DFT results

compound & symmetry & system & method & remark & result & experimental value \\
\hline
Co$_{2}$Y$_{6}$Zn & Immm, No. 71 & - & HSE12s & - & density of states within about 0.4 eV of the Fermi level 0.798 states/eV per atom & - \\
tetragonal CrB & I41/amd & - & SevenNet-l3i5 (machine-learned potential) & - & volume 8.4 Å³/atom & CrB (Cmcm): volume = 8.50 Å³/atom (diffraction) \\
PtSrZn & P6$_{3}$/mmc, No. 194 & - & rSCAN & doubtful & density of states within about 0.4 eV of the Fermi level 0.337 states/eV per atom & - \\
Cu$_{7}$Pt$_{4}$Rh & P$\bar{3}$m1, No. 164 & - & DFT-PBEsol & - & energy of formation -0.08 eV/atom & - \\
Ag$_{3}$CaSr & Cmcm, No. 63 & - & DFT-HSE06 & - & calculated band gap 0.00 eV & - \\
D019 Fe$_{3}$Ge & P6$_{3}$/mmc, No. 194 & - & PBEsol+DMFT & - & largest lasting moment of a d shell in the paramagnet 1.325 μB; largest instantaneous moment of a d shell 2.110 μB & - \\
BiFe$_{2}$O$_{6}$Sc & Amm2, No. 38 & neutral Sc on the Fe site (Sc$_\text{Fe}$), vs. pure elements, 30 atoms/cell & r²SCAN+rVV10 & not the ground state; doubtful: it includes the strain energy of another functional's geometry & defect formation energy -5.22 eV & - \\
Ag2CoAlF7 & Imma & Cl substituting for F (next to 2 Co), 1 in 28 & DFT-HSE06 & - & lattice constant a 7.463 Å; lattice constant b 10.17 Å; lattice constant c 7.686 Å; mean distance from the doped site to its 2 nearest neighbours 2.445 Å; change in volume per atom 1.764 % & - \\
trilead tetraoxide (Pb$_{3}$O$_{4}$) & P4$_{2}$/mbc, No. 135 & substitutional Si on the Pb site (Si$_\text{Pb}$) (6-fold site), 1 out of 12 & DFT-HSE06 & - & calculated widest gap near the Fermi level 1.954 eV; calculated gap between filled and empty levels 1.954 eV & undoped Pb3O4 (red lead, P42/mbc): band gap = 2.14 eV \\
(11$\bar{2}$0)-oriented CHf$_{2}$Se surface & R3m, No. 160 & thickness t = 6.8 Å & DFT-PBEsol & - & density of states within about 0.2 eV of the Fermi level 0.444 states/eV per atom & - \\
Ga$_{5}$In$_{2}$Sb$_{7}$ & I$\bar{4}$m2, No. 119 & substitutional Si on the Ga site (Si$_\text{Ga}$) (site 1 of 3), 1 out of 10 & DFT-PBEsol & doubtful & substitution energy 1.10 eV & - \\
(100)-oriented Cl$_{5}$Cs$_{2}$MoO surface & I4mm, No. 107 & thickness t = 10.7 Å & DFT-r2SCAN & - & surface energy 0.12 J/m2 & - \\